When a (100)-cut slab of Ag2Pd5Sc (~8 Å thick ({110} of the parent tetragonal lattice)) is calculated with DFT-HSE06, the density of states within about 0.2 eV of the Fermi energy is 0.299 states/eV per atom.
We ran DFT-PBEsol on Co6V2MnGe3 (No. 71) and found that its ΔE_f is -0.3 eV per atom.
We ran DFT-r2SCAN on Bi substituting for Hf (4-fold site) in Hf3Ge2 (P4/mbm) (1 in 18) and found that its substitutional energy is 3.1 eV.
When Mg5SeTe4 (I-4m2) is calculated with PET-OMat-S+D3(BJ) (machine-learned potential), the mean atomic volume is 31 Å^3/atom.
We ran DFT-PBEsol on the (010) face of Ga2La5 (No. 72) (15.0-Å-thick slab) and found that its density of states within about 0.2 eV of the Fermi energy is 1.341 states/eV per atom.
When neutral In on the P site (In(P)) (site 1 of 4) in ordered In0.25Al0.75P (No. 160) (32 atoms/cell) is calculated with DFT-r2SCAN, the average outward relaxation of the first-neighbor shell around the defect is 0.170 Å and the maximum host-atom displacement Δr_max is 0.368 Å.
When Se substituting for P (9-fold site) in YbRh6P4 (P3) (1 in 12) is calculated with BEEF-vdW (remark: doubtful: it includes the strain energy of another functional's geometry), the substitutional energy is 2.2 eV.
When neutral Cu in an interstitial position (Cu(i)) in Sr3Ba3As4P2 (No. 189) (36-atom host supercell, chemical potentials taken from the elemental phases) is calculated with PET-MAD-S 1.6 (machine-learned potential), the E_f is 1.5 eV.
We ran DFT-PBEsol on Ba2Cu2Cr2Te5S (Pm) and found that its net magnetization is 0.5 μB/atom.
When neutral In on the P site (In(P)) in ordered In0.75Ga0.25P0.25As0.75 (No. 1) (32 atoms/cell) is calculated with DFT-HSE06, the calculated gap between the highest occupied and lowest unoccupied levels is 0.058 eV.
We ran DFT-PBEsol on SnInAg2Au8 (No. 12) and found that its ΔE_f is -0.1 eV per atom.
We ran DFT-PBEsol on La replacing Ti (La(Ti)) in Cr2Ti (No. 227) (1 of 8 replaced) and found that its density of states within about 0.4 eV of the Fermi energy is 0.817 states/eV per atom.
We ran PBEsol+DMFT on VTa4N5 (No. 187) and found that its largest persistent d-electron local moment in the paramagnet is 0.059 Bohr magnetons and its maximum instantaneous local moment of a d shell is 1.686 Bohr magnetons.
We ran DFT-HSE06 on Li substituting for Ni in delta-Al3Ni2 (P-3m1) (1 in 12) and found that its density of states within about 0.4 eV of the Fermi energy is 0.223 states/eV per atom.
When GeP (No. 160) is calculated with rVV10, the mean atomic volume is 23 Å^3/atom. As measured, GeP (C2/m) has a volume of 20.75 Å³/atom (90 K, diffraction).
When Nb2Si (No. 140) is calculated with r2SCAN+SOC, the mean atomic volume is 16 Å^3/atom.